Computed values

According to r2SCAN+D3(BJ), orthorhombic InAl$_{3}$Sb$_{4}$ (Pmm2) has a calculated smallest direct gap of 1.448 eV.
According to DFT-HSE06, rutile stannic oxide (P4$_{2}$/mnm) (+3.6% [001] uniaxial strain, lateral dimensions fixed) has a calculated smallest direct gap of 2.262 eV. As measured, unstrained SnO2 (P42/mnm) has a band gap of 3.6 eV (300 K, optical).
At the B1WC level, rhombohedral InAlO$_{3}$ (R$\bar{3}$) (in the unit cell of GaAlO$_{3}$) shows a calculated smallest direct gap of 5.413 eV.
According to HSE06+D3(BJ), rhombohedral ZrTi$_{3}$S$_{8}$ (R$\bar{3}$m) has a calculated smallest direct gap of 0.787 eV.
At the DFT-HSE06 level, tetragonal Sr$_{5}$SSe$_{4}$ (I4/mmm) (at 4 gigapascals) shows a calculated smallest direct gap of 3.000 eV.
According to DFT-HSE06, rhombohedral HgZn$_{4}$STe$_{4}$ (R3m) has a calculated smallest direct gap of 0.702 eV and a hole mass (harmonic mean over directions) of 0.242 m_e.
According to DFT-HSE06, hexagonal MoSe$_{2}$ (molybdenum(IV) selenide) (P$\bar{6}$m2) has a calculated smallest direct gap of 1.906 eV. When MoSe2 (P63/mmc) is measured, the smallest direct gap is 1.57 eV (300 K, A exciton transition energy, exciton binding not added).
At the M06-SX level, orthorhombic CuAlO$_{2}$ (copper(I) aluminate) (Pna2$_{1}$) shows a calculated smallest direct gap of 2.493 eV.